First-principles data

Calculations on GeMgSeTe [P4/mmm, no. 123] with PBEsol yield a volume of 23.3 Å^3/atom.
Calculations on NbP [P-6m2] with PBEsol yield a volume of 15.6 Å^3/atom.
Calculations on AlGa2P3O12 [C2] (+1% uniaxial strain along [010]) with PET-OMat-S (machine-learned potential) yield a volume of 13.7 Å^3/atom.
With PBE, we obtain for Pb$_{2}$S$_{2}$SnTe [Immm, no. 71] (under biaxial strain of -4.5% in the (001) plane) a volume of 27.2 Å^3/atom.
With LDA, we obtain for GeNiPtSi [Pmn2$_{1}$, no. 31] (-1.5% axial strain in the [010] direction) a volume of 13.8 Å^3/atom.
With PET-OMat-S (machine-learned potential), we obtain for La$_{2}$MnNiS$_{6}$ [Fm$\bar{3}$m, no. 225] (at p = 7.5 GPa) a volume of 18.0 Å^3/atom.
Calculations on FeNi [Pm$\bar{3}$m, no. 221] with PBE yield a volume of 11.6 Å^3/atom. Experiment gives FeNi (P4/mmm) a volume of 11.49 Å³/atom (diffraction).
Calculations on Al$_{2}$GaGeMn$_{2}$ [P4mm, no. 99] (under biaxial strain of +0.8% in the (001) plane) with MACE-MPA-0 (machine-learned potential) yield a volume of 15.1 Å^3/atom.
With PBEsol, we obtain for ordered Hf$_{0.5}$Ti$_{0.5}$O$_{2}$ [Pmc2$_{1}$, no. 26] a volume of 18.3 Å^3/atom.
With PBEsol, we obtain for O$_{6}$ReScSr$_{2}$ [Fm$\bar{3}$m, no. 225] (under biaxial strain of +1.5% in the (001) plane) a volume of 13.0 Å^3/atom.
Calculations on BInNP [P3m1, no. 156] with LDA yield a volume of 13.2 Å^3/atom.
Calculations on CdHg2ZnTe4 [Pmm2] (-2.4% uniaxial strain along [001]) with r2SCAN yield a volume of 33.4 Å^3/atom.
With PBE, we obtain for CGeSn$_{2}$ [P3m1, no. 156] a volume of 22.7 Å^3/atom.
Calculations on Pb3Sn2CdS6 [P4mm] (at 0.5 GPa) with r2SCAN yield a volume of 25.0 Å^3/atom.
Calculations on Cu$_{2}$Ni$_{4}$P$_{5}$Sr$_{2}$ [I4/mmm, no. 139] with PBE yield a volume of 15.2 Å^3/atom.
With SevenNet-l3i5+D3(BJ) (machine-learned potential), we obtain for Ge$_{5}$HfN$_{8}$ [R$\bar{3}$m, no. 166] a volume of 10.6 Å^3/atom.
Calculations on MoO$_{4}$Se [P2/m, no. 10] (at p = 7.5 GPa) with PBEsol yield a volume of 11.1 Å^3/atom.
Calculations on LiO$_{2}$V [R3m, no. 160] with CHGNet 0.3.0 (machine-learned potential) (remark: doubtful: it relaxed to a cell whose proportions differ from the given one's by over 8%) yield a volume of 9.9 Å^3/atom.
Calculations on Cu$_{5}$Ni$_{2}$Pt [Pm, no. 6] (at p = 6 GPa) with PBEsol yield a volume of 11.3 Å^3/atom.
With PBE, we obtain for F$_{10}$HfPb$_{3}$ [Pmmm, no. 47] a volume of 14.5 Å^3/atom.
With PET-OMAD-S (machine-learned potential), we obtain for PtPdZn2 [Pmmm] (-2% biaxial strain in the (001) plane) a volume of 13.6 Å^3/atom.
With MACE-MPA-0 (machine-learned potential), we obtain for ordered Ga$_{0.5}$In$_{0.5}$CuO$_{2}$ [P2/m, no. 10] a volume of 12.9 Å^3/atom.
Calculations on cubic KCdF3 [Pm-3m] (at 12 GPa) with r2SCAN yield a volume of 14.8 Å^3/atom. As measured, KCdF3 (Pnma) at ambient pressure has a volume of 16.13 Å³/atom (diffraction).
Calculations on Al$_{2}$As$_{2}$InP [Imm2, no. 44] with PBE yield a volume of 24.4 Å^3/atom.